InVO$_{4}$ in I4$_{1}$/a was studied in DFT (r2SCAN), where its lowest ω$_{opt}$(Γ) (< 0 if imaginary) equals 131.2 cm-1, its direction-averaged optical dielectric constant equals 5.313, its zero-frequency electronic refractive index (directional average) equals 2.305 and its refractive index difference n$_{e}$ − n$_{o}$ equals -0.144.
PdAuIn$_{2}$ in P$\bar{3}$m1 was studied in DFT (LDA), where its lowest ω$_{opt}$(Γ) (< 0 if imaginary) equals 102.5 cm-1.
Ga2S2Se in Cc was studied in DFT-PBEsol, where its lowest ω$_{opt}$(Γ) (< 0 if imaginary) equals 59.83 cm-1.
NaAg3ZrSe4 in P-43m (-1% biaxial strain in the (111) plane) was studied in DFT-PBEsol, where its lowest ω$_{opt}$(Γ) (< 0 if imaginary) equals 38.37 cm-1, its direction-averaged optical dielectric constant equals 6.031 and its zero-frequency electronic refractive index (directional average) equals 2.456.
Within PET-OMat-S (machine-learned potential), V2LuErO8 in I-4 is found to have a lowest ω$_{opt}$(Γ) (< 0 if imaginary) of 106.5 cm-1.
Within GFN1-xTB (tight binding), In$_{5}$As$_{4}$Sb in I$\bar{4}$ is found to have a lowest ω$_{opt}$(Γ) (< 0 if imaginary) of 23.79 cm-1.
Within hybrid DFT (HSE06), TiMoInC in P6$_{3}$mc is found to have a lowest ω$_{opt}$(Γ) (< 0 if imaginary) of 69.11 cm-1.
Ag$_{2}$SnGeBr$_{6}$ in R3 was studied in DFT (r2SCAN), where its lowest ω$_{opt}$(Γ) (< 0 if imaginary) equals 25.86 cm-1 and its zero-frequency electronic refractive index (directional average) equals 2.076.
Mg$_{2}$VN$_{3}$ in C2/c was studied in DFT-PBEsol, where its lowest ω$_{opt}$(Γ) (< 0 if imaginary) equals -241.4 cm-1.
Sc2In3Ga3N8 in P3m1 was studied in DFT-PBEsol, where its lowest ω$_{opt}$(Γ) (< 0 if imaginary) equals 41.47 cm-1.
Within DFT-PBEsol, BaLaTe$_{2}$ in R$\bar{3}$m is found to have a lowest ω$_{opt}$(Γ) (< 0 if imaginary) of 86.32 cm-1, a basal-plane resistivity due to electron-phonon scattering at room temperature of 28.78 μΩ-cm, a c-axis resistivity due to electron-phonon scattering at room temperature of 28.20 μΩ-cm, a dimensionless electron–phonon coupling λ$_{el}$-ph of 0.269 and an electron MFP at room temperature of 8.245 nm.
Mo2RhCu in P4/mmm was studied in PET-OMAD-S (machine-learned potential), where its lowest ω$_{opt}$(Γ) (< 0 if imaginary) equals 134.7 cm-1.
Within MACE-MPA-0 (machine-learned potential), CrMoSi$_{4}$C$_{6}$ in P3m1 is found to have a lowest ω$_{opt}$(Γ) (< 0 if imaginary) of 75.58 cm-1.
V2WSi6 in C222 was studied in DFT-PBEsol, where its lowest ω$_{opt}$(Γ) (< 0 if imaginary) equals 157.0 cm-1.
omega-Ti was studied in DFT (r2SCAN), where its lowest ω$_{opt}$(Γ) (< 0 if imaginary) equals 153.9 cm-1.
Within PET-OMat-S (machine-learned potential), CaHgNi$_{4}$ in F$\bar{4}$3m is found to have a lowest ω$_{opt}$(Γ) (< 0 if imaginary) of 93.44 cm-1.
Within DFT-PBEsol, AgZn$_{2}$GaSe$_{4}$ in I$\bar{4}$2m (+2.4% uniaxial strain along [110], other dimensions held) is found to have a lowest ω$_{opt}$(Γ) (< 0 if imaginary) of 46.83 cm-1.
infinite-layer SrCuO$_{2}$ (+1.6% biaxial strain in the (001) plane, other dimensions held) was studied in optPBE-vdW, where its lowest ω$_{opt}$(Γ) (< 0 if imaginary) equals 133.9 cm-1.
Within DFT (r2SCAN), FeCo2AlC in P4/mmm (-2% biaxial strain in the (100) plane) is found to have a lowest ω$_{opt}$(Γ) (< 0 if imaginary) of 129.3 cm-1.
Within PET-OMat-S+D3(BJ) (machine-learned potential), InGa3Te3Se in P3m1 (+1.5% biaxial strain in the (0001) plane) is found to have a lowest ω$_{opt}$(Γ) (< 0 if imaginary) of 19.34 cm-1.
Within DFT-PBEsol, TiNb$_{2}$Mn$_{3}$ in P4/mmm (+1% uniaxial strain along [100], other dimensions held) is found to have a lowest ω$_{opt}$(Γ) (< 0 if imaginary) of 96.84 cm-1.
Within DFT (r2SCAN), Rb$_{2}$Cs$_{2}$ThO$_{4}$ in C2/m is found to have a lowest ω$_{opt}$(Γ) (< 0 if imaginary) of 49.82 cm-1, a direction-averaged optical dielectric constant of 3.421 and a zero-frequency electronic refractive index (directional average) of 1.850.
Within PET-OMat-S (machine-learned potential), Sc$_{2}$AlN$_{3}$ in Pmmm is found to have a lowest ω$_{opt}$(Γ) (< 0 if imaginary) of 21.63 cm-1.
Within DFT-PBEsol, Cu$_{2}$GaAlOSe$_{3}$ in P1 is found to have a lowest ω$_{opt}$(Γ) (< 0 if imaginary) of 47.24 cm-1.
skippenite (Bi$_{2}$Se$_{2}$Te) (+1.5% biaxial strain in the (0001) plane) was studied in rVV10, where its lowest ω$_{opt}$(Γ) (< 0 if imaginary) equals 40.62 cm-1.
Ag2TeS3 in Cc was studied in DFT-PBEsol, where its lowest ω$_{opt}$(Γ) (< 0 if imaginary) equals 35.93 cm-1.
Pb$_{2}$ZrTiO$_{6}$ in Cm was studied in DFT-PBEsol, where its lowest ω$_{opt}$(Γ) (< 0 if imaginary) equals 28.69 cm-1, its direction-averaged optical dielectric constant equals 6.484 and its zero-frequency electronic refractive index (directional average) equals 2.546. Experiment gives PbZr0.5Ti0.5O3 (alloy, P4mm) a refractive index of 2.54 (film, ellipsometry at 633 nm). Experiment gives PbZr0.5Ti0.5O3 (perovskite, P4mm) an electronic permittivity of 5.64 (film, spectroscopic ellipsometry).
Within MACE-MPA-0 (machine-learned potential), Rh$_{3}$CuAl$_{2}$ in P4/mmm is found to have a lowest ω$_{opt}$(Γ) (< 0 if imaginary) of 109.6 cm-1.
Within DFT (r2SCAN), Ag$_{2}$CuSbTe$_{4}$ in I$\bar{4}$2m is found to have a lowest ω$_{opt}$(Γ) (< 0 if imaginary) of 36.83 cm-1.
Within DFT-PBEsol, Ti$_{2}$VAlC$_{2}$ in P3m1 is found to have a lowest ω$_{opt}$(Γ) (< 0 if imaginary) of 80.65 cm-1.
Within PET-MAD-S 1.6+D3(BJ) (machine-learned potential), cinnabar (HgS) in P3221 (-1.6% biaxial strain in the (11-20) plane) is found to have a lowest ω$_{opt}$(Γ) (< 0 if imaginary) of 40.70 cm-1.
CoPdAgIn in Pmmm was studied in DFT-PBEsol (remark: doubtful: it relaxed to a cell whose proportions differ from the given one's by over 8%), where its lowest ω$_{opt}$(Γ) (< 0 if imaginary) equals 81.56 cm-1.